{"compound": "Cu2Sb-type MnAlGe", "space_group": "P4/nmm", "method": "HISS", "density of states within about 0.4 eV of the Fermi energy [states/eV per atom]": 0.259, "spin polarization near the Fermi level [%]": -9.77, "largest atomic spin magnetic moment [Bohr magnetons]": 4.050, "expt.": "ordered moment 1.4 μB (powder, for Mn, neutron diffraction)"}
{"compound": "(010) Cu2SiSeTe2 surface", "space_group": "Cmc21, no. 36", "system": "7.0 Å film", "method": "WC", "remark": "doubtful: it includes the strain energy of another functional's geometry", "surface energy σ [J m-2]": 0.10}
{"compound": "SnMoSe3Te", "space_group": "P3m1, no. 156", "system": "Bi substituting for Te (BiTe), 1 in 4", "method": "r2SCAN+rVV10", "a [angstrom]": 3.624, "lattice parameter c [angstrom]": 12.67, "⟨dNN⟩ (dopant site, 3-fold coordination) [angstrom]": 2.904, "relative change in mean atomic volume [%]": -1.071}
{"compound": "(101) Hf5RhSb2 surface", "space_group": "I4/mcm, no. 140", "system": "12.2 Å film", "method": "PBEsol", "surface energy σ [J m-2]": 1.69}